{"compound": "ordered Sn0.25Si0.75O2", "space_group": "R3m", "method": "PBEsol", "remark": "doubtful: it includes the strain energy of another functional's geometry", "formation energy [eV/atom]": -2.32}
{"compound": "cubic cadmium selenide", "space_group": "F-43m", "system": "-0.5% [110] uniaxial strain", "method": "LDA", "density [g/cm³]": 5.846, "mean distance to the nearest neighbour [Å]": 2.603, "shortest distance from Se to its first shell of neighbours [Å]": 2.603, "longest distance from Se to its first shell of neighbours [Å]": 2.604, "mean transverse strain [%]": 0.181, "observed": "unstrained CdSe (zinc blende, F-43m): density 5.66 g/cm³"}
{"compound": "ordered AlSe0.5S0.5", "space_group": "P6_3mc", "method": "PBE+D3(BJ)", "bulk modulus [GPa]": 33}
{"compound": "LaYTa2O8", "space_group": "P2", "method": "PBE0@PBE", "calculated band gap [eV]": 6.58}
{"compound": "PbLa2TiO6", "space_group": "R-3", "method": "PBEsol", "remark": "doubtful", "mean electron effective mass [m_e]": 2.54}
{"compound": "Hf3P2Se2S", "space_group": "Amm2", "method": "PBE", "density of states within about 0.2 eV of the Fermi level [states/eV per atom]": 0.162}
{"compound": "beta-silicon nitride", "system": "optimized at 4 GPa from an initial P63/m cell", "method": "GFN1-xTB (tight binding)", "volume [Å³/atom]": 11.1, "observed": "Si3N4 (P63/m) at ambient pressure: volume 10.40 Å³/atom (295 K, diffraction)"}
{"compound": "ordered W0.75Mo0.25Te2", "space_group": "P-6m2", "method": "rev-vdW-DF2", "volume [Å³/atom]": 25.4}